Computed values

Formula & Symmetry & Case & Theory & Theoretical minimum vertical band gap [eV] & experiment \\
\hline
Ge$_{2}$SeTe & Pmc2$_{1}$, No. 26 & two-dimensional structure, 1 layer & rev-vdW-DF2 & 0.873 & - \\
SeTe(100) surface & C2, No. 5 & 22.3 Å film & MS2 & 0.603 & bulk Se0.5Te0.5 (alloy, P3121): optical gap = 0.75 eV (approximate, nominal composition, optical absorption) \\
Cd$_{2}$MgS$_{3}$ & Pmn2$_{1}$, No. 31 & - & HSE06@PBE & 2.458 & - \\
F$_{2}$Sn & Fm$\bar{3}$m, No. 225 & - & DFT (LDA) & 3.248 & - \\
Br$_{2}$CsLi(100) surface & P4/nmm, No. 129 & 13.1 Å film & PBE+D3 & 4.160 & - \\
rutile-type O$_{2}$Si(100) surface & - & 4.2 Å film & PBEsol+D3(BJ) & 4.750 & bulk O2Si (P42/mnm): optical gap = 8.75 eV (single crystal, 290 K, optical absorption threshold) \\
BiSb$_{5}$Te$_{9}$ & Cm, No. 8 & two-dimensional structure, 1 layer & HSEsol & 1.229 & - \\
beta-GaSe & - & two-dimensional structure, 1 layer & DFT (LDA) & 2.002 & bulk GaSe (P63/mmc): smallest direct gap = 1.97 eV (powder, diffuse reflectance) \\
CdI2-type GeI2 & P-3m1 & sheet, 2 layers & rev-vdW-DF2 & 2.190 & bulk GeI2 (P-3m1): band gap = 2.59 eV (optical measurement) \\
ZnTe & F-43m & - & DFT-r2SCAN & 2.162 & band gap = 2.26 eV (298 K) \\
AgS$_{2}$Sc(11$\bar{2}$0) surface & R3m, No. 160 & 7.5 Å film & DFT-HSE06 & 2.925 & - \\
AlGaN$_{2}$(11$\bar{2}$0) surface & R3m, No. 160 & 6.3 Å film & HSE06@PBE & 3.417 & - \\